Simulation summary

formula  symmetry  method  volume [A^3/atom]  expt.
TaNb2N4  P4/mmm  PBEsol  11.1  -
GaAl2Sb3  Cc  r2SCAN+rVV10  28.9  -
Pt2Ag  P-3m1  optB86b-vdW  15.8  -
Mg5In2Ga  I4/mcm  LDA  20.9  -
Ca4CrV3O12  R-3  r2SCAN+U  12.4  -
TlBi  Pmma  r2SCAN+rVV10  31.5  -
ZnPtO2  P-4m2  HSE06  12.4  -
CsHf2Zr4As3Te6  C2/m  PBEsol  30.9  -
Ag4Sn3  R-3m  PBEsol  20.4  -
Pd6PH2  P222_1  r2SCAN  12.4  -
LiCuF4  I4/mcm  r2SCAN  10.4  -
MgSn3Te4  R3m  r2SCAN+rVV10  33.0  -
Mn4BeB3  Imm2  r2SCAN  8.8  -
Ta7Fe9Sb8  P-42m  r2SCAN  17.2  -
ZnBeTe2  I-42d  r2SCAN+rVV10  25.1  -
thallium fluoride  P4/nmm  r2SCAN+rVV10  20.4  volume = 21.91 Å³/atom (diffraction)
LuTiN2  R-3m  r2SCAN  11.2  -
Ba3Ag2  R-3  r2SCAN+rVV10  39.9  -
anti-La2O3-type magnesium nitride  -  HSE06  11.4  -
Mg2Al2C2S  R-3m  HSE06+D3  12.4  -
Re6CN  P-6m2  r2SCAN  12.3  -
Sc2Pd4PbGe  P4/mmm  r2SCAN  17.1  -
Pt3S2  Immm  r2SCAN+rVV10  17.5  -
Ta2VN5  Cmcm  r2SCAN  12.2  -
ThCoSb  F-43m  r2SCAN  22.9  -
La2AcPo3  Immm  r2SCAN  37.9  -
Sc2B2Se  P-6m2  r2SCAN  13.7  -
PbSn2O6  P4_2/mnm  r2SCAN  12.7  -
NaBa4Be2Zr2B6O18Cl3  P4_2nm  PBEsol  14.5  -
LiAlSiS4  Pc  r2SCAN+rVV10  20.5  -
TiPt5Hg2  P4/mmm  r2SCAN  16.4  -
ruthenium monosulfide  P6_3/mmc  r2SCAN  14.4  -